Calculated properties

According to HSE06 hybrid DFT, Cd4SeTe3 (space group Pm) (-1.5% biaxial strain in the (001) plane) has a unit-cell edge length a of 7.358 angstrom, a lattice parameter b of 4.496 angstrom, a lattice parameter c of 8.025 angstrom, a calculated density of 5.701 g cm⁻³, a ⟨d_NN⟩ of 2.740 angstrom and a shortest Te–neighbor distance in the first coordination shell of 2.802 angstrom.
According to HSE06 hybrid DFT, Al₂In₂N₇Sc₃ (space group R3̄m) (-1% biaxial strain in the (0001) plane) has a unit-cell edge length a of 3.088 angstrom, a lattice parameter c of 53.81 angstrom, a calculated density of 5.791 g cm⁻³, a ⟨d_NN⟩ of 2.174 angstrom, a shortest In–neighbor distance in the first coordination shell of 2.256 angstrom and a distance from In to its farthest first-shell neighbor of 2.282 angstrom.
According to r2SCAN meta-GGA, B₂Ga₃P₃Sb₂ (space group R3m) has a unit-cell edge length a of 3.793 angstrom, a lattice parameter c of 47.16 angstrom, a calculated density of 4.810 g cm⁻³, a ⟨d_NN⟩ of 2.255 angstrom, a shortest B–neighbor distance in the first coordination shell of 1.969 angstrom and a distance from B to its farthest first-shell neighbor of 2.275 angstrom.
According to r2SCAN meta-GGA, Cu₂GeSSe₂ (space group Imm2) has a unit-cell edge length a of 3.915 angstrom, a lattice parameter b of 11.57 angstrom, a lattice parameter c of 5.416 angstrom, a calculated density of 5.275 g cm⁻³ and a ⟨d_NN⟩ of 2.316 angstrom.
At the r2SCAN meta-GGA level, In₂S₃ (space group R3̄c) (at 4 GPa) shows a unit-cell edge length a of 6.520 angstrom, a lattice parameter c of 17.40 angstrom, a calculated density of 5.069 g cm⁻³, a ⟨d_NN⟩ of 2.529 angstrom and a mean bond length between the In site and its 6 nearest neighbours of 2.602 angstrom. Experimentally, In2S3 (I41/amd) at ambient pressure has a density of 4.63 g/cm³. Experimentally, In2S3 (R-3c) at ambient pressure has a = 6.561, c = 17.57 Å (diffraction).
According to r2SCAN meta-GGA, rock-salt CdSe (at 2 GPa) has a unit-cell edge length a of 5.641 angstrom, a calculated density of 7.083 g cm⁻³, a ⟨d_NN⟩ of 2.820 angstrom, a shortest Se–neighbor distance in the first coordination shell of 2.820 angstrom, a distance from Se to its farthest first-shell neighbor of 2.820 angstrom and a ΔV/V of -2.635 %. Experimentally, CdSe (P63mc) at ambient pressure has a density of 5.66 g/cm³.
According to r2SCAN meta-GGA, Ag₄Au₃ (space group Immm) has a unit-cell edge length a of 2.876 angstrom, a lattice parameter b of 4.152 angstrom, a lattice parameter c of 20.36 angstrom, a calculated density of 13.97 g cm⁻³, a ⟨d_NN⟩ of 2.876 angstrom and a shortest Ag–neighbor distance in the first coordination shell of 2.876 angstrom.
According to r2SCAN meta-GGA, GaLaPd (space group P6̄m2) has a unit-cell edge length a of 4.471 angstrom, a lattice parameter c of 3.987 angstrom, a calculated density of 7.579 g cm⁻³ and a ⟨d_NN⟩ of 2.808 angstrom.
At the r2SCAN meta-GGA level, C₅Si₂Ta₂Ti (space group P3m1) (-4.5% biaxial strain in the (11-20) plane) shows a unit-cell edge length a of 3.170 angstrom, a lattice parameter c of 13.01 angstrom, a calculated density of 7.387 g cm⁻³, a ⟨d_NN⟩ of 1.932 angstrom, a shortest Ti–neighbor distance in the first coordination shell of 1.948 angstrom and a distance from Ti to its farthest first-shell neighbor of 2.042 angstrom.
According to HSE06 hybrid DFT, wurtzite InP (space group P63mc) (-1.6% uniaxial strain along [11-20]) has a unit-cell edge length a of 4.168 angstrom, a lattice parameter c of 6.852 angstrom, a calculated density of 4.749 g cm⁻³, a ⟨d_NN⟩ of 2.543 angstrom, a shortest In–neighbor distance in the first coordination shell of 2.543 angstrom and a distance from In to its farthest first-shell neighbor of 2.559 angstrom. Measurements on InP (P63mc) find a = 4.142, c = 6.801 Å (nanostructure, X-ray diffraction). Measurements on unstrained InP (zincblende, F-43m) find a density of 4.783 g/cm³.
According to r2SCAN meta-GGA, InLuOY₂ (space group P4/mmm) (at 15 GPa) has a unit-cell edge length a of 4.575 angstrom, a lattice parameter c of 4.446 angstrom, a calculated density of 8.630 g cm⁻³, a ⟨d_NN⟩ of 2.442 angstrom and a mean bond length between the In site and its 12 nearest neighbours of 3.205 angstrom.
According to r2SCAN meta-GGA, SnSiGe2 (space group R3m) (at 0.5 GPa) has a unit-cell edge length a of 4.112 angstrom, a lattice parameter c of 20.24 angstrom, a calculated density of 4.909 g cm⁻³, a ⟨d_NN⟩ of 2.455 angstrom, a shortest Sn–neighbor distance in the first coordination shell of 2.571 angstrom and a distance from Sn to its farthest first-shell neighbor of 2.646 angstrom.
According to r2SCAN meta-GGA, PtSnTa₆ (space group Pm3̄) has a unit-cell edge length a of 5.229 angstrom, a calculated density of 16.25 g cm⁻³ and a ⟨d_NN⟩ of 2.662 angstrom.
At the r2SCAN meta-GGA level, Br₄CsCu₂Li (space group I222) (-0.5% uniaxial strain along [100]) shows a unit-cell edge length a of 6.641 angstrom, a lattice parameter b of 8.490 angstrom, a lattice parameter c of 9.157 angstrom, a calculated density of 3.773 g cm⁻³, a ⟨d_NN⟩ of 2.478 angstrom and a shortest Li–neighbor distance in the first coordination shell of 2.550 angstrom.
According to r2SCAN meta-GGA, Sr2Ag2AsPO8 (space group Amm2) (-2% uniaxial strain along [010]) has a unit-cell edge length a of 7.261 angstrom, a lattice parameter b of 5.863 angstrom, a lattice parameter c of 9.544 angstrom, a calculated density of 5.107 g cm⁻³, a ⟨d_NN⟩ of 1.849 angstrom and a shortest Ag–neighbor distance in the first coordination shell of 2.331 angstrom.
According to r2SCAN meta-GGA, LaIrNi (space group Imma) has a unit-cell edge length a of 5.192 angstrom, a lattice parameter b of 5.491 angstrom, a lattice parameter c of 7.410 angstrom, a calculated density of 12.26 g cm⁻³ and a ⟨d_NN⟩ of 2.762 angstrom.